DFT results

At the r2SCAN level, CuBe₃ (#223) shows a cell volume per atom of 8.9 Å³ per atom. At the HSE06 level, magnesium orthostannate (#65) shows a cell volume per atom of 11.6 Å³ per atom. At the r2SCAN level, CaHfBi (#129) shows a cell volume per atom of 27.3 Å³ per atom. According to r²SCAN+D4, WSeBr₄ (#79) has a cell volume per atom of 32.4 Å³ per atom. According to r2SCAN, KCu₂VSe₄ (#40) has a cell volume per atom of 24.8 Å³ per atom. When it is measured, the volume is 24.37 Å³/atom (293 K, diffraction). According to r2SCAN, TiVReOs (#216) has a cell volume per atom of 14.2 Å³ per atom. At the r²SCAN+rVV10 level, La₆YI (#187) shows a cell volume per atom of 36.6 Å³ per atom. At the r2SCAN level, Hf3Mo3BAs2 (P-62m) shows a cell volume per atom of 15.9 Å³ per atom. At the r2SCAN level, Ba₃Cu₂Sc₂O₅S₂ (#139) shows a cell volume per atom of 16.7 Å³ per atom. According to r2SCAN, Na2AgCd5 (I4/mmm) has a cell volume per atom of 21.9 Å³ per atom. At the r2SCAN level, DyCuIn₂Te₃ (#160) shows a cell volume per atom of 30.6 Å³ per atom. At the r²SCAN+rVV10 level, Tl₄SnSe₃ (#108) shows a cell volume per atom of 28.7 Å³ per atom. According to r²SCAN+rVV10, O1-nickel dioxide has a cell volume per atom of 9.6 Å³ per atom. According to r2SCAN, NiSi₂AsP₂ (#44) has a cell volume per atom of 18.0 Å³ per atom. At the r2SCAN level, thallium hexafluorogermanate (#146) shows a cell volume per atom of 19.5 Å³ per atom. At the r2SCAN level, Rb₂Ca₂Si₃O₉ (#7) shows a cell volume per atom of 16.2 Å³ per atom.